Simulation summary

Within MGGAC, V2PdSi2 [P4/mbm] (-0.75% biaxial strain in the (001) plane) is found to have an electronic DOS in a window of about ±0.2 eV centered on the Fermi energy of 0.841 states/eV per atom.
Ni5HfAs [P4/mmm] was studied in MS2, where its electronic DOS in a window of about ±0.2 eV centered on the Fermi energy equals 0.485 states/eV per atom.
MnPdCoFe [I-4m2] was studied in PBEsol, where its electronic DOS in a window of about ±0.2 eV centered on the Fermi energy equals 0.995 states/eV per atom, its avg. Fermi velocity vF equals 2.321 10⁵ m/s, its spin polarization P close to the Fermi level equals -52.90 % and its highest spin moment of any atom equals 3.006 Bohr magnetons.
FeLaO3 [Imma] was studied in LDA, where its electronic DOS in a window of about ±0.2 eV centered on the Fermi energy equals 0.717 states/eV per atom, its spin polarization P close to the Fermi level equals -59.75 % and its highest spin moment of any atom equals 2.800 Bohr magnetons. In experiments on FeLaO3 (orthorhombic perovskite, Pnma), the ordered moment is 4.4 μB (for Fe, neutron diffraction).
A15 PdV3 (+1.2% shear strain between [110] and [001]) was studied in r2SCAN, where its electronic DOS in a window of about ±0.2 eV centered on the Fermi energy equals 1.501 states/eV per atom, its E(ε) − E(0) equals 0.416 meV/atom and its shear component of the stress tensor equals 0.835 GPa.
Zr2TiNbSi4 [Pm] was studied in LAK, where its electronic DOS in a window of about ±0.2 eV centered on the Fermi energy equals 0.410 states/eV per atom.
NpS [Fm-3m] was studied in LDA, where its electronic DOS in a window of about ±0.2 eV centered on the Fermi energy equals 3.095 states/eV per atom, its avg. Fermi velocity vF equals 1.064 10⁵ m/s, its spin polarization P close to the Fermi level equals 79.53 % and its highest spin moment of any atom equals 3.118 Bohr magnetons. Experiment gives it an ordered moment of 0.7 μB (for Np).
ordered Sn0.5Si0.125Ge0.375 [R3m] was studied in WC, where its electronic DOS in a window of about ±0.2 eV centered on the Fermi energy equals 0.114 states/eV per atom.
Within r2SCAN, In5Cu2Ag [Cm] (remark: doubtful: the k-mesh, or the interpolation on it, may be too coarse) is found to have an electronic DOS in a window of about ±0.2 eV centered on the Fermi energy of 0.315 states/eV per atom.
Within WC, YMg3Te4 [Cmmm] (+1% biaxial strain in the (001) plane) is found to have an electronic DOS in a window of about ±0.2 eV centered on the Fermi energy of 0.379 states/eV per atom.
Sn2Mn [P4/mmm] was studied in PBEsol+SOC (remark: not the ground state), where its electronic DOS in a window of about ±0.2 eV centered on the Fermi energy equals 0.701 states/eV per atom, its highest spin moment of any atom equals 2.919 Bohr magnetons and its largest single-atom μ_orb (magnitude) equals 0.043 Bohr magnetons. As measured, Sn2Mn (I4/mcm) has an ordered moment of 2.33 μB (for Mn).
Within PBEsol, PtNiMo2 [Pmm2] (at 2 GPa) is found to have an electronic DOS in a window of about ±0.2 eV centered on the Fermi energy of 0.795 states/eV per atom and an avg. Fermi velocity vF of 3.363 10⁵ m/s.
Within r2SCAN, RhMo [Cmmm] (on the lattice of NbRh) is found to have an electronic DOS in a window of about ±0.2 eV centered on the Fermi energy of 0.892 states/eV per atom and an avg. Fermi velocity vF of 3.533 10⁵ m/s.
Within GAM, NiSiP2 [P-4m2] (-1% biaxial strain in the (001) plane) is found to have an electronic DOS in a window of about ±0.2 eV centered on the Fermi energy of 0.387 states/eV per atom, an avg. Fermi velocity vF of 4.717 10⁵ m/s, an E(ε) − E(0) of 1.551 meV/atom and a mean in-plane stress (negative in compression) of -1.496 GPa.
BiSc2Se [Pmmn] was studied in TPSS, where its electronic DOS in a window of about ±0.2 eV centered on the Fermi energy equals 0.486 states/eV per atom.
Within vdW-DF2, PdIrLaSb2 [P4/nmm] (on the lattice of LaCoPdSb2) is found to have an electronic DOS in a window of about ±0.2 eV centered on the Fermi energy of 0.406 states/eV per atom.
Within r2SCAN+SOC, AuPtCa2 [Amm2] (+1.2% uniaxial strain along [100]) is found to have an electronic DOS in a window of about ±0.2 eV centered on the Fermi energy of 0.350 states/eV per atom, an avg. Fermi velocity vF of 6.656 10⁵ m/s, an E(ε) − E(0) of 0.447 meV/atom and an axial stress under uniaxial loading (tensile positive) of 0.616 GPa.
Within PBEsol, Cd4Au5 [I4/mmm] is found to have an electronic DOS in a window of about ±0.2 eV centered on the Fermi energy of 0.295 states/eV per atom.
Within PBEsol, Ni3Au2Ga [Cmmm] is found to have an electronic DOS in a window of about ±0.2 eV centered on the Fermi energy of 0.545 states/eV per atom.
Pt6GeSi2 [Fmmm] (+0.8% biaxial strain in the (001) plane) was studied in r2SCAN, where its electronic DOS in a window of about ±0.2 eV centered on the Fermi energy equals 0.247 states/eV per atom, its E(ε) − E(0) equals 2.609 meV/atom and its mean in-plane stress (negative in compression) equals 3.367 GPa.
Within PBEsol, ZrRh5 [Cmmm] is found to have an electronic DOS in a window of about ±0.2 eV centered on the Fermi energy of 1.139 states/eV per atom.
TaMo2S4 [C2/m] (on the lattice of VMo2S4) was studied in PBEsol+SOC, where its electronic DOS in a window of about ±0.2 eV centered on the Fermi energy equals 0.531 states/eV per atom.
AgCu [Pmma] was studied in r2SCAN-L, where its electronic DOS in a window of about ±0.2 eV centered on the Fermi energy equals 0.331 states/eV per atom.
CrPt6Cu [Fm-3m] was studied in LDA, where its electronic DOS in a window of about ±0.2 eV centered on the Fermi energy equals 1.122 states/eV per atom, its spin polarization P close to the Fermi level equals 21.76 % and its highest spin moment of any atom equals 2.105 Bohr magnetons.